Computed values

Task: estimate the DFT-r2SCAN result for tetragonal Ru2GaAl intermetallic (P4/mmm).
Answer: resistivity from phonons at 300 K (in the basal plane) 8.621 μΩ cm, resistivity from phonons at 300 K (along c) 8.813 μΩ cm, electron-phonon coupling constant λ 0.391 and electrons' mean free path at 300 K 7.412 nm

Q: What does evGW0@r2SCAN give for tetragonal yttrium scandium indium nitride YSc2InN4 (I4/mmm) (uniaxially strained by -1% along [110]) (remark: doubtful: the k-points may have missed a band edge, or a crossing of bands)?
A: The calculated band gap is 1.73 eV.

Q: What does DFT (LDA) give for zinc-blende ZnSe (F-43m) (+2% biaxial strain in the (110) plane)?
A: The volume is 22.0 Å³ per atom.
Experiment gives unstrained ZnSe (F-43m) a volume of 22.76 Å³/atom (diffraction).

Q: What does WC give for monoclinic CoNi2Fe3 intermetallic (C2/m)?
A: The density of states within about 0.4 eV of the Fermi level is 1.192 states/eV per atom, the spin polarisation near the Fermi level is -9.66 % and the largest spin moment on one atom is 2.504 μB.

Task: estimate the DFT (LDA) result for ZrSnBr8 (P2) (remark: doubtful: it includes the strain energy of another functional's geometry).
Answer: energy of formation -1.31 eV per atom

Q: What does DFT-r2SCAN give for tetragonal Rh2Ni2AsP (P4mm)?
A: The density of states within about 0.2 eV of the Fermi level is 0.138 states/eV per atom, the Drude plasma energy (mean over directions) is 3.294 eV, the Drude plasma energy (in the basal plane) is 3.449 eV, the Drude plasma energy (along c) is 2.959 eV, the resistivity times mean free path, ρλ (mean over directions) is 29.33 10⁻¹⁶ Ω m² and the resistivity times mean free path, ρλ (in the basal plane) is 26.51 10⁻¹⁶ Ω m².

Q: What does DFT-HSE06 give for cubic ZrCoPtZn intermetallic (F-43m) (in the ZrCoNiZn lattice)?
A: The density of states within about 0.2 eV of the Fermi level is 0.250 states/eV per atom, the spin polarisation near the Fermi level is 96.67 % and the largest spin moment on one atom is 1.560 μB.

Task: estimate the BEEF-vdW result for orthorhombic Ba3Sr3Zn2 intermetallic (Immm).
Answer: volume 45.7 Å³ per atom